Computed values

Calculations on NaLiTa2O6 (R3) (-4.5% uniaxial strain along [11-20], other dimensions held) with HSE06@PBE yield a computed minimum direct energy gap of 5.279 eV. With GGA-PBE, we obtain for Ta4WC5 (R-3m) a mean atomic volume of 11 Å³ per atom. With optB88-vdW, we obtain for CuAu-I Ga0.5Al0.5As a mean atomic volume of 24 Å³ per atom. With LDA, we obtain for rhombohedral Rb2Cs2PBr (R-3m) (remark: without LO-TO splitting) a highest phonon wavenumber at q = 0 (without LO–TO splitting) of 192 cm^-1. Calculations on SnGe2N4 (R3m) with GLLB-SC yield a computed minimum direct energy gap of 1.971 eV. Calculations on PbSe (P63/mmc) with rev-vdW-DF2 yield a formation energy from the elements of -0.4 eV atom⁻¹. Experiment gives PbSe (Fm-3m) a formation enthalpy of -102.9 kJ/mol (298 K). Calculations on hexagonal lead(II) telluride (P63/mmc) (-4.5% (0001) biaxial strain) with CHGNet 0.3.0 (machine-learned potential) (remark: without LO-TO splitting) yield a highest phonon wavenumber at q = 0 (without LO–TO splitting) of 79 cm^-1. When unstrained PbTe (rocksalt, Fm-3m) is measured, the highest zone-centre phonon is 31.46 cm⁻¹ (296 K, inelastic neutron scattering). Calculations on monoclinic ordered YSc0.5In0.5N2 (P2/m) with GGA-PBEsol (remark: without LO-TO splitting) yield a highest phonon wavenumber at q = 0 (without LO–TO splitting) of 573 cm^-1. Calculations on orthorhombic Ru2CoCu (Pmm2) with LDA yield a magnetization M of 0.4 μB/atom. Calculations on tetragonal LiBiO2 (P4mm) (+4.5% (100) biaxial strain) with PBE+D3(BJ) yield a frequency of the lowest Γ-point optical mode (negative values denote imaginary frequencies) of 207.8 cm^-1, a ⟨ε_∞⟩ of 6.218 and a directionally averaged long-wavelength refractive index of 2.494. Calculations on rhombohedral ScInB2O6 (R-3) (uniaxially strained by +2.4% along [1-100]) with GGA-PBEsol yield a strain-induced change in total energy of 4.006 meV per atom and a uniaxial normal stress (compression negative) of 5.448 GPa. Calculations on B2 BeCo with GGA-PBE yield a mean atomic volume of 9 Å³ per atom. Experiment gives it a volume of 8.85 Å³/atom (diffraction).